DFT results

GaAlO3 [No. 8] | PBE+D3(BJ) (remark: doubtful: it includes the strain energy of another functional's geometry) | formation enthalpy -2.4 eV atom⁻¹
Sc2Al, (10-10) film, about 13 Å thick | DFT (PBEsol) | N(E) within ~0.2 eV of E_F 1.025 states/eV per atom
cubic GeTe, (1 0 0) slab, slab thickness = 18.0 Å | RPBE (remark: doubtful: the cells may differ in a second way, such as a distortion that only some of them made, so their differences needn't come from the stated change) | ionization energy 4.2 eV
Cd5S3Se2 [R3m], (11-20) surface, 6.4 Å film | PBE+D3(BJ) | electron affinity (EA) 3.9 eV
Au2ZnSnTe4 [I-42m], Al substituting for Sn, 1 in 4 | DFT (PBEsol) | unit-cell parameter a 6.225 Å | unit cell dimension c 12.55 Å | average distance from the dopant site to its 4 nearest neighbors 2.664 Å | relative change in volume per atom -1.635 %
Y2ScGaN4 [R3m] | PET-MAD-S 1.6 (machine-learned potential) | formation enthalpy -1.5 eV atom⁻¹
Co4HfZrSi4 [No. 65] | DFT (PBE) | formation enthalpy -0.8 eV atom⁻¹
Sn2CGe [No. 156], (11-20) slab, slab thickness = 5.9 Å | DFT (PBEsol) | work function Φ 4.1 eV
In2H2Cl3F [No. 69] | DFT (PBE) (remark: doubtful: the cell and its end members may not have kept one structure) | mixing enthalpy with respect to P4/mmm InHF2 and P4/mmm InHCl2 27.56 meV atom⁻¹
niningerite (MgS) | DFT (PBEsol) | atomic volume 17 Å3/atom [measured: volume 17.61 Å³/atom (diffraction)]
CoWP [No. 62], (0 0 1) slab, slab thickness = 13.4 Å | DFT (PBEsol) (remark: doubtful: the average over energy may be far from the value at the Fermi level itself, and can even change the other way) | N(E) within ~0.2 eV of E_F 0.675 states/eV per atom
epsilon-Fe3Ge, (0001) slab, slab thickness = 6.2 Å | PET-OMat-S (machine-learned potential) | surface formation energy 1.6 J/m2
TiMoWReS8 [No. 25] | r2SCAN+D3(BJ) | formation enthalpy -1.0 eV atom⁻¹
SrAu5 [P6/mmm] | DFT (PBEsol) | N(E) within ~0.4 eV of E_F 0.358 states/eV per atom
novgorodovaite (CaCH2O3Cl), Sc atom occupying a Ca lattice site (Sc(Ca)), 1 of 4 replaced | DFT (r2SCAN) | unit-cell parameter a 9.628 Å | b 7.207 Å | unit cell dimension c 6.873 Å | average distance from the dopant site to its 6 nearest neighbors 2.301 Å | relative change in volume per atom -3.535 %
InGa3AlP5 [No. 160], (11-20) slab, slab thickness = 7.8 Å | DFT (r2SCAN) | computed minimum vertical band gap 1.897 eV